First-principles data

MgCd3S2Se2 in R3m, +2% biaxial strain in the (0001) plane by DFT-HSE06 (remark: without LO-TO splitting) → maximum zone-center phonon frequency (no LO-TO splitting) 294 1/cm
Y3Rh2In in P4/mmm by PET-OMAD-S (machine-learned potential) (remark: without LO-TO splitting) → maximum zone-center phonon frequency (no LO-TO splitting) 187 1/cm
NaFeSe3 in R-3 by DFT-PBEsol (remark: without LO-TO splitting) → maximum zone-center phonon frequency (no LO-TO splitting) 251 1/cm
Si4GeSn3 in Cmm2, +1.5% biaxial strain in the (001) plane by DFT-r2SCAN (remark: without LO-TO splitting) → maximum zone-center phonon frequency (no LO-TO splitting) 410 1/cm
NaIrTe2 in P6_3/mmc, +1.5% biaxial strain in the (0001) plane, other dimensions held by PET-OMat-S (machine-learned potential) (remark: without LO-TO splitting) → maximum zone-center phonon frequency (no LO-TO splitting) 167 1/cm
CrB-type yttrium monosilicide, -3% uniaxial strain along [010] by DFT-HSE06 (remark: without LO-TO splitting) → maximum zone-center phonon frequency (no LO-TO splitting) 365 1/cm
PbHgSeTe in P3m1, on the lattice of CdHgSeTe by DFT-r2SCAN (remark: doubtful: a control may not isolate what it is meant to, or may not be quite as described; without LO-TO splitting) → maximum zone-center phonon frequency (no LO-TO splitting) 174 1/cm
MgCu4Tl in F-43m by PET-OMat-S (machine-learned potential) (remark: without LO-TO splitting) → maximum zone-center phonon frequency (no LO-TO splitting) 275 1/cm
Zn7S4Te3 in R3m by DFT-PBEsol (remark: without LO-TO splitting) → maximum zone-center phonon frequency (no LO-TO splitting) 327 1/cm
ZrMoPt4 in Pmmm by DFT-PBEsol (remark: without LO-TO splitting) → maximum zone-center phonon frequency (no LO-TO splitting) 214 1/cm
YAg2 in I4/mmm by DFT-HSE06 (remark: without LO-TO splitting) → maximum zone-center phonon frequency (no LO-TO splitting) 168 1/cm
defect chalcopyrite CdAl2S4 in I-4 by DFT-PBEsol (remark: without LO-TO splitting) → maximum zone-center phonon frequency (no LO-TO splitting) 444 1/cm; vs experiment: highest zone-centre phonon = 449 cm⁻¹ (single crystal, Raman scattering)
BaAg2SiS4 in I222, on the lattice of BaAg2SiSe4 by SevenNet-0 (machine-learned potential) (remark: without LO-TO splitting) → maximum zone-center phonon frequency (no LO-TO splitting) 417 1/cm
Sc6YGaO12 in R-3 by DFT-PBEsol (remark: without LO-TO splitting) → maximum zone-center phonon frequency (no LO-TO splitting) 640 1/cm
Al3B2P3As2 in R3m, +1.5% biaxial strain in the (0001) plane by MACE-MPA-0 (machine-learned potential) (remark: without LO-TO splitting) → maximum zone-center phonon frequency (no LO-TO splitting) 561 1/cm
Ti2Pb in Cmcm by DFT-HSE06 (remark: doubtful: it relaxed to a cell whose proportions differ from the given one's by over 8%; without LO-TO splitting) → maximum zone-center phonon frequency (no LO-TO splitting) 252 1/cm
Ir6Ge2Si in P-6 by DFT-PBEsol (remark: without LO-TO splitting) → maximum zone-center phonon frequency (no LO-TO splitting) 398 1/cm
FeInF6 in R-3 by DFT-HSE06 (remark: not the ground state; without LO-TO splitting) → maximum zone-center phonon frequency (no LO-TO splitting) 638 1/cm
Sr2Ag2Al in Immm by HSE12s (remark: without LO-TO splitting) → maximum zone-center phonon frequency (no LO-TO splitting) 214 1/cm
HfMoN2 in P-6 by DFT-PBEsol (remark: without LO-TO splitting) → maximum zone-center phonon frequency (no LO-TO splitting) 698 1/cm
Hf2Nb2VN5 in P3m1 by PET-OMAD-S (machine-learned potential) (remark: without LO-TO splitting) → maximum zone-center phonon frequency (no LO-TO splitting) 618 1/cm
TaAu in P4/mmm, on the lattice of TaPt by DFT-PBEsol (remark: without LO-TO splitting) → maximum zone-center phonon frequency (no LO-TO splitting) 184 1/cm
Na2H2I3Br in Fmm2 by DFT-r2SCAN (remark: without LO-TO splitting) → maximum zone-center phonon frequency (no LO-TO splitting) 1074 1/cm
fluorite-type PtSn2 by DFT-r2SCAN (remark: without LO-TO splitting) → maximum zone-center phonon frequency (no LO-TO splitting) 142 1/cm